Simulation summary

GGA-PBE gives a sheet of HfTaSe4 (+1.5% biaxial strain in its plane) a D(E) averaged from about 0.2 eV below to about 0.2 eV above E_F of 0.399 states/eV per atom, a strain energy per atom of 4.760 meV per atom and a mean normal membrane stress (tension positive) of 1.262 N/m.
GGA-PBEsol predicts that WMo (Ama2) (+1.6% biaxial strain in the (010) plane, other dimensions held) has a D(E) averaged from about 0.2 eV below to about 0.2 eV above E_F of 0.422 states/eV per atom, a strain energy per atom of 15.91 meV per atom and a mean in-plane stress σ_∥ (positive = tensile) of 10.06 GPa.
r²SCAN gives GdRu2Si2 (I4/mmm) a D(E) averaged from about 0.2 eV below to about 0.2 eV above E_F of 0.463 states/eV per atom, a spin polarization ratio near the Fermi energy of -9.56 % and a max. atomic spin moment m_s of 6.832 Bohr magnetons. When GdRu2Si2 (I4/mmm) is measured, the ordered moment is 6.98 μB (tetragonal ThCr2Si2-type, for Gd, 5 K, neutron powder diffraction).
GGA-PBEsol gives HfTiSi₂ (Cmmm) (at 10 GPa) a D(E) averaged from about 0.2 eV below to about 0.2 eV above E_F of 0.444 states/eV per atom.
LDA predicts that ZrTiN₂ (R3̄m) (-3.6% biaxial strain in the (0001) plane) has a D(E) averaged from about 0.2 eV below to about 0.2 eV above E_F of 0.338 states/eV per atom, a strain energy per atom of 42.85 meV per atom and a mean in-plane stress σ_∥ (positive = tensile) of -19.17 GPa.
SCAN gives HfZrTi₂N₄ (Pmmm) a D(E) averaged from about 0.2 eV below to about 0.2 eV above E_F of 0.402 states/eV per atom.
GGA-PBE gives Nb3NiZn (I4mm) (+1.6% uniaxial strain along [100]) a D(E) averaged from about 0.2 eV below to about 0.2 eV above E_F of 0.702 states/eV per atom, a strain energy per atom of 1.370 meV per atom and a uniaxial stress (tension positive) of 1.985 GPa.
LDA gives FeSe (P4/nmm) (remark: doubtful) a D(E) averaged from about 0.2 eV below to about 0.2 eV above E_F of 0.745 states/eV per atom and a mean magnitude of the group velocity on the Fermi surface of 2.536 10⁵ m/s.
GGA-PBEsol predicts that TaNbW₂Mo₂ (Amm2) (-2% uniaxial strain along [010]) has a D(E) averaged from about 0.2 eV below to about 0.2 eV above E_F of 0.472 states/eV per atom, a strain energy per atom of 6.218 meV per atom and a uniaxial stress (tension positive) of -5.975 GPa.
GFN1-xTB (tight binding) gives TiS₂ (P3̄m1) (remark: doubtful: it relaxed to a cell whose proportions differ from the given one's by over 8%) a D(E) averaged from about 0.2 eV below to about 0.2 eV above E_F of 0.361 states/eV per atom and a mean magnitude of the group velocity on the Fermi surface of 0.994 10⁵ m/s.
r²SCAN+D3(BJ) gives SrIn₄ (I4/mmm) (remark: doubtful) a D(E) averaged from about 0.2 eV below to about 0.2 eV above E_F of 0.211 states/eV per atom.
LDA gives AgDyS2 (R-3m) a D(E) averaged from about 0.2 eV below to about 0.2 eV above E_F of 3.629 states/eV per atom, a mean magnitude of the group velocity on the Fermi surface of 0.192 10⁵ m/s, a spin polarization ratio near the Fermi energy of -99.81 % and a max. atomic spin moment m_s of 4.749 Bohr magnetons.
GGA-PBEsol gives Sc₃NSe₃ (P6̄2m) (+3% uniaxial strain along [11-20], other dimensions held) a D(E) averaged from about 0.2 eV below to about 0.2 eV above E_F of 0.053 states/eV per atom, a strain energy per atom of 6.349 meV per atom and a uniaxial stress (tension positive) of 3.573 GPa.
GGA-PBE predicts that A15 Ta₃Si has a D(E) averaged from about 0.2 eV below to about 0.2 eV above E_F of 1.080 states/eV per atom.
WC predicts that Ge2Mo3C3Sn2 (P3m1) has a D(E) averaged from about 0.2 eV below to about 0.2 eV above E_F of 0.529 states/eV per atom.
PBE+D3(BJ) predicts that InSbTe3 (P-1) has a D(E) averaged from about 0.2 eV below to about 0.2 eV above E_F of 0.283 states/eV per atom.